First-principles data

LiCoF4 [P21/c], (010) surface, 7.2 Å film by PBE (remark: not the ground state) → conduction band minimum below the vacuum level 7.3 eV
chalcopyrite AgGaSe₂ [No. 122] by MACE-MPA-0 (machine-learned potential) → enthalpy of formation -0.5 eV/atom; vs expt.: formation enthalpy -0.6203 eV/atom (298 K, EMF)
ordered Ta₁.₅Nb₀.₅O₅ [No. 6], neutral antisite Nb on the Ta sublattice (NbTa) (site 3 of 3), 28-atom supercell, referenced to the pure elements by PBEsol → energy of formation 0.5 eV
CdMgSSe [No. 160] by r²SCANh → calculated largest gap near E_F 2.555 eV, calculated ε(lowest unoccupied) − ε(highest occupied) 2.555 eV
SnGe3SSe3 [Pm] by HSE03 → calculated band-gap energy 1.1 eV
TaSi₂, thin film exposing the (001) face, roughly 8 Å in thickness, outermost Si sites occupied by Ge by PBE → DOS(E_F) 0.591 states/eV per atom
MgZnO2 [P3m1], (11-20) surface, 8.2 Å film by HSE03 → ionisation energy 6.6 eV
antimonselite (Sb₂Se₃), 2D slab, 1-layer-thick film by rev-vdW-DF2 → ionisation energy 5.4 eV; vs expt.: Sb2Se3 (orthorhombic, Pbnm setting, Pnma): ionisation energy 5.13 eV ((100) face, XPS valence band edge and secondary electron cut-off)
GaS [No. 166], neutral S interstitial (Sᵢ), +2.4% biaxial strain in the (0001) plane, 52-atom supercell by HSE03 → calculated largest gap near E_F 1.635 eV, calculated ε(lowest unoccupied) − ε(highest occupied) 1.635 eV; vs expt.: GaS (3-layer polytype, R-3m): band gap 2.55 eV (film, room-temperature photoluminescence)
SnSe₂, 2D slab by HSE03 → conduction band minimum below the vacuum level 5.2 eV
TiReSi [P-62m], neutral Re-on-Si antisite (6-fold site), 27-atom cell by AM05 → mean density of states in a window of roughly ±0.4 eV centred on E_F 0.384 states/eV per atom
L12 Fe₃Ge, (111) face, 8.3 Å thick layer by PBEsol → E_vac − E_F 4.8 eV